1. WGeSi (I4mm, no. 107), under biaxial strain of -3% in the (001) plane: DFT (PBEsol) volume 13.5 Å³/atom
2. Sr2TiSnO6 (I4/m), +1% biaxial strain in the (001) plane: DFT (PBEsol) volume 12.7 Å³/atom
3. ordered W$_{0.5}$Mo$_{0.5}$S$_2$ (P$\bar{6}$m2, no. 187): DFT (LDA) theoretical band gap 0.74 eV [experiment: W0.5Mo0.5S2 (alloy, P63/mmc): band gap 1.4 eV (photoluminescence at ambient conditions)]
4. SnInNa$_2$ (P6$_3$/mmc, no. 194): DFT (r2SCAN) (remark: doubtful: it includes the strain energy of another functional's geometry) formation energy -0.19 eV/atom
5. Mg2CdPb (Pmm2): revPBE theoretical band gap 0.00 eV
6. ThSb2 (P4/nmm), +1.5% biaxial strain in the (110) plane, other dimensions held: DFT (LDA) density of states within about 0.2 eV of the Fermi level 0.399 states/eV per atom
7. TiSnPb$_2$O$_6$ (P4/mmm, no. 123), under an applied pressure of 9 GPa: CHGNet 0.3.0 (machine-learned potential) volume 12.6 Å³/atom
8. C5Si7 (P3m1), +1.8% shear strain between [1-100] and [0001]: GFN1-xTB (tight binding) density of states within about 0.4 eV of the Fermi level 0.149 states/eV per atom, energy relative to the unstrained cell 0.950 meV/atom, shear stress 1.345 GPa
9. AlGa$_2$ScO$_6$ (R3, no. 146): GW (G0W0 from PBEsol) theoretical band gap 6.12 eV
10. YCuTe$_2$ (P$\bar{4}$m2, no. 115): DFT (LDA) (remark: doubtful) density of states within about 0.2 eV of the Fermi level 0.047 states/eV per atom
11. Al$_2$InP$_3$ (P3m1, no. 156), under biaxial strain of -3.6% in the (0001) plane, other dimensions fixed: GW (G0W0 from PBE) theoretical smallest direct gap 2.855 eV
12. Li$_2$Si$_2$O$_5$ (Ccc2, no. 37): DFT (r2SCAN) theoretical smallest direct gap 5.862 eV
13. 51R-SiC (R3m), +1% biaxial strain in the (0001) plane: DFT (PBEsol) strain normal to the (0001) plane -0.209 %
14. Sc2GeSiO7 (Cm), on the lattice of Y2GeSiO7: mBJ theoretical band gap 4.92 eV
15. potassium hexachlorotitanate (K₂TiCl₆) (P2₁/c): DFT (PBE) (remark: doubtful: it includes the strain energy of another functional's geometry) formation energy -1.84 eV/atom [experiment: K2TiCl6 (Fm-3m): formation enthalpy -1747 kJ/mol]
16. AlBaSi (P$\bar{6}$m2, no. 187), under biaxial strain of -1.5% in the (0001) plane: DFT (r2SCAN) volume 27.2 Å³/atom
17. Pt$_2$Rh (P$\bar{3}$m1, no. 164): DFT (LDA) density of states within about 0.2 eV of the Fermi level 1.798 states/eV per atom, mean Fermi velocity 3.747 10⁵ m/s
18. PdPt$_3$Si$_4$ (Pm, no. 6), under biaxial strain of +3.6% in the (100) plane: DFT (PBE) volume 16.0 Å³/atom
19. GeSbSe (Pnna, no. 52), under biaxial strain of -0.75% in the (001) plane: PET-OMAD-S+D3(BJ) (machine-learned potential) energy relative to the unstrained cell 0.597 meV/atom, mean in-plane stress, positive in tension -0.493 GPa
20. AsTeCl, sheet: hybrid DFT (HSE06) ionization potential 6.43 eV
21. ordered Si$_{0.5}$Ge$_{2.5}$N$_4$ (Pm, no. 6), +1.5% [001] uniaxial strain: DFT (r2SCAN) energy relative to the unstrained cell 2.007 meV/atom, uniaxial stress, positive in tension 3.655 GPa
22. GaInCu$_2$O$_4$ (Pnnm, no. 58), under biaxial strain of +2% in the (100) plane: DFT (PBE) longest distance from Cu to its first shell of neighbours 1.895 Å, strain normal to the (100) plane -1.662 %
23. BiSrNO$_2$ (I4/mcm, no. 140), under an applied pressure of 5 GPa: DFT (r2SCAN) (remark: doubtful) density of states within about 0.2 eV of the Fermi level 0.286 states/eV per atom
24. AuCuSn2 (P-3m1), +0.75% uniaxial strain along [1-100]: PET-OMAD-S (machine-learned potential) volume 20.3 Å³/atom
25. TiSn3S3Se5 (Pm): PBE+D3(BJ) density 5.277 g/cm³, mean distance to the nearest neighbour 2.588 Å, lattice constant a 6.494 Å, lattice constant b 3.709 Å, lattice constant c 11.69 Å, β of the conventional cell 90.54 °
26. Fe$_2$CoO$_4$ (Fd$\bar{3}$m, no. 227), under biaxial strain of -1% in the (001) plane: PBE+U largest spin moment on one atom 4.331 μB
27. NbP (I41md), +0.8% biaxial strain in the (001) plane: DFT (PBEsol) volume 15.7 Å³/atom
28. Sn$_2$GeSeTe$_2$ (P3m1, no. 156): DFT (PBEsol) lattice constant a 4.268 Å, lattice constant c 10.58 Å, density 6.410 g/cm³, mean distance to the nearest neighbour 2.942 Å
29. Bi$_2$InScO$_6$ (R3, no. 146): DFT (PBE) hole mass (harmonic mean over directions) 4.342 m_e
30. Ba2TiSnO6 (P4mm), +0.5% biaxial strain in the (001) plane: DFT (PBE) electron effective mass 0.50 m_e
31. Si$_3$CSn$_2$ (P3m1, no. 156): DFT (LDA) (remark: without LO-TO splitting) highest zone-center phonon 722 cm-1
32. rock-salt GaN (Fm$\bar{3}$m, no. 225): WC theoretical smallest direct gap 2.700 eV [experiment: GaN (wurtzite, P63mc): band gap 3.4 eV (optical)]